Calculated properties

crystal	symmetry	case	method	remark	result	experiment
wurtzite-derived ZnSiN2	-	shear strain of +3.6% between the [100] and [010] directions	HSE06	-	strong-absorption edge at α = 10 × 10⁴ cm⁻¹ 6.194 eV; power reflection coefficient at 589 nm 12.34 %; 589 nm refractive index 2.083; k at 589 nm 0.000; 193 nm refractive index 2.717; k at 193 nm 0.212	ZnSiN2 (Pna21): refractive index = 2.18 (film, at 676.4 nm, in the basal plane, TM guided mode, assumed to be n_y)
rhombohedral Bi3SbSeTe5	R3m, #160	+3% isotropic strain within the (0001) plane	r²SCAN+D3(BJ)	-	volume 34.1 Å^3/atom	-
tetragonal Sn2OF2	P42/nmc, #137	-	PBEsol	-	volume 16.8 Å^3/atom	Sn2OF2 (C2/m): volume = 18.87 Å³/atom (diffraction)
A15 V3Sn	Pm-3n	-	v2-sregTM	-	density of states within about 0.2 eV of the Fermi energy 1.538 states/eV per atom	-
triclinic C15H10O2	P-1, #2	under 1.5 GPa	LDA	-	computed lowest direct bandgap 1.669 eV	-
ReMoTe4	-	sheet	optB86b-vdW	-	density of states within about 0.2 eV of the Fermi energy 0.373 states/eV per atom	-
ScPb2TaO6	P4/mcc	-	optB88-vdW	doubtful: it includes the strain energy of another functional's geometry	relative energy vs. I4/m ordering 22.62 meV per atom	-
rhombohedral In3Ga4P6As	R3m, #160	+2% isotropic strain within the (0001) plane	PET-OMAD-S (machine-learned potential)	-	energy relative to the unstrained structure 7.806 meV per atom; avg. in-plane stress (+ = tension) 2.701 GPa	-